- FeRh2Ga in P4/mmm: SCAN+rVV10 average DOS within approximately ±0.2 eV of the Fermi level 0.448 states/eV per atom, mean magnitude of the group velocity on the Fermi surface 3.977 10⁵ m/s, near-E_F spin polarization -51.17 %, maximum local spin moment 3.355 μ_B
- φ-AgIn2 in I4/mcm, +0.5% uniaxial strain along [110]: HSEsol volume 21.6 A^3/atom; vs expt.: unstrained AgIn2 (I4/mcm): volume = 22.17 Å³/atom (diffraction)
- Au2I4BrCl in Pm: DFT (PBEsol) calculated E_gap 0.80 eV
- GeSb2Te4, sheet: DFT (PBEsol) (remark: doubtful) ionization energy 5.03 eV
- La4BiAs2Te in Cmmm: TASK average DOS within approximately ±0.4 eV of the Fermi level 0.283 states/eV per atom
- L12 CoPt3: HSE06 hybrid DFT average DOS within approximately ±0.2 eV of the Fermi level 0.443 states/eV per atom, near-E_F spin polarization 11.97 %, maximum local spin moment 2.421 μ_B; vs expt.: ordered moment = 1.64 μB (for Co, polarized neutron diffraction)
- C4H7BrINTe2 in Cc, at 3 GPa: MS-B86bl calculated E_gap 1.74 eV
- VIr4Fe3 in I4/mmm: DFT (PBEsol) (remark: not the ground state; doubtful: it relaxed to a cell whose proportions differ from the given one's by over 8%) average DOS within approximately ±0.2 eV of the Fermi level 1.019 states/eV per atom, near-E_F spin polarization -0.37 %, VRH shear modulus G 167.7 GPa, VRH-averaged elastic modulus E 414.7 GPa, elastic tensor component C11 405.3 GPa, elastic tensor component C12 171.6 GPa
- Zn8S5Se2Te in P3m1: PET-OMAD-S (machine-learned potential) (remark: without LO-TO splitting) maximum zone-center phonon frequency (no LO-TO splitting) 332 1/cm
- Fe-langasite Ba3Fe3Si2TaO14, spins parallel: LC-ωPBE magnetic moment 0.65 Bohr magnetons per atom
- MgScRhPt in F-43m: DFT-LDA average DOS within approximately ±0.4 eV of the Fermi level 0.511 states/eV per atom
- Cd4HgTe2Se3 in Cm, -1.5% biaxial strain in the (100) plane: r2SCAN meta-GGA strain-induced change in total energy 3.554 meV atom⁻¹, mean in-plane stress σ_∥ (positive = tensile) -1.117 GPa
- CsKCd2As2 in P3m1: HSE06 hybrid DFT (remark: doubtful: it includes the strain energy of another functional's geometry) heat of formation -0.41 eV/atom
- Mg2Ta2O7 in C2/m: DFT (PBEsol) volume 13.5 A^3/atom
- Hf2SnS4Se2 in P3m1, at 1 GPa: HSE06+D3 calculated minimum direct band gap 2.082 eV, direction-averaged hole mass m_h (harmonic mean) 0.327 m_e
- Cs2CuMnI5Cl in Fmm2, spins parallel: HSEsol maximum local spin moment 4.184 μ_B